Computed values

crystal & space group & case & theory & remark & result & experiment \\
\hline
L12 FePd3 & Pm-3m, #221 & non-spin-polarized & r²SCAN & - & calculated band gap 0.0 eV & FePd3 (Pm-3m): band gap 0 eV (a metal, no gap) \\
Cr3 Fe7 Ni2 Pd2 & P4mm, #99 & - & SevenNet-0 (machine-learned potential) & - & elastic constant C44 108.0 GPa; Poisson's ratio (Hill average) 0.366; longitudinal speed of sound in a polycrystal 5.142 km/s; transverse speed of sound in a polycrystal 2.365 km/s; elastic Debye temperature 346.6 K & - \\
Cs3 F1 H2 & Cmmm, #65 & - & r²SCAN & - & hole mass (harmonic mean over directions) 0.675 m_e; energy relative to the I4/mmm order 0.509 meV/atom & - \\
Ir1 Mo3 Ta4 & Pmmm, #47 & (001) biaxial strain, ε = +1.6% & PBEsol & - & density of states within about 0.2 eV of the Fermi level 0.565 states/eV per atom; energy relative to the unstrained cell 9.613 meV/atom; mean in-plane stress, positive in tension 5.776 GPa & - \\
Al1 As3 Ni12 & P4/mmm, #123 & - & r²SCAN & - & density of states within about 0.4 eV of the Fermi level 0.762 states/eV per atom; shear modulus (Hill average) 82.02 GPa; Young's modulus (Hill average) 217.1 GPa; elastic constant C11 294.2 GPa; elastic constant C12 159.4 GPa; elastic constant C13 161.4 GPa & - \\
Au3 Cu1 & Pm-3m, #221 & (110) biaxial strain, ε = -1% & EAM (force field) & - & energy relative to the unstrained cell 1.828 meV/atom; mean in-plane stress, positive in tension -1.867 GPa & - \\
GeS2 & P21/c & - & rev-vdW-DF2 & - & calculated band gap 2.0 eV & GeS2 (amorphous, glass): optical gap 3.2 eV (approximate) \\
Ag1 Pd2 Sb1 & P4/mmm, #123 & - & PBEsol & - & elastic Debye temperature 190.5 K & - \\
Gd2S3-type Y2O3 & Pnma & - & TPSS & doubtful: it includes the strain energy of another functional's geometry & energy of formation -3.6 eV/atom & Y2O3 (Ia-3): formation enthalpy -440 kcal/mol, or -3.82 eV/atom (298 K) \\
iron monoboride (FeB) & Cmcm, #63 & +1% [010] uniaxial strain & PBEsol & - & lattice constant b 7.470 Å; lattice constant c 2.941 Å; density 7.114 g/cm³; mean distance to the nearest neighbour 1.962 Å; shortest distance from B to its first shell of neighbours 1.816 Å; longest distance from B to its first shell of neighbours 1.816 Å & FeB (Cmcm): a = 2.951, b = 7.564, c = 2.953 Å (powder, X-ray diffraction, on the paper's own axes); unstrained FeB (orthorhombic, Pnma): density 6.7 g/cm³ \\
HfNb2Pd15Si3 & Cmmm & - & r²SCAN & - & calculated band gap 0.0 eV & - \\
Co5 Ni3 & I-4m2, #119 & - & EAM (force field) & - & elastic constant C44 109.6 GPa; Poisson's ratio (Hill average) 0.326; longitudinal speed of sound in a polycrystal 5.553 km/s; transverse speed of sound in a polycrystal 2.820 km/s; elastic Debye temperature 422.3 K & - \\
TiS & I41md & - & PBEsol & - & shear modulus (Hill average) 113.2 GPa; Young's modulus (Hill average) 274.7 GPa; elastic constant C11 307.2 GPa; elastic constant C12 104.4 GPa; elastic constant C13 90.08 GPa; elastic constant C33 261.9 GPa & - \\
Pd1 Pt1 S6 Si2 & Cm, #8 & - & HSE06 & - & calculated smallest direct gap 2.607 eV & - \\
K2SrZn2Se3S & P1 & - & r²SCANh & - & calculated band gap 2.7 eV & - \\
Co4 Ir1 Ta1 & F-43m, #216 & (001) biaxial strain, ε = +0.75% & PBEsol+DMFT & - & largest lasting moment of a d shell in the paramagnet 0.544 μB; largest instantaneous moment of a d shell 1.526 μB; mass enhancement of the quasiparticles 1.742 & - \\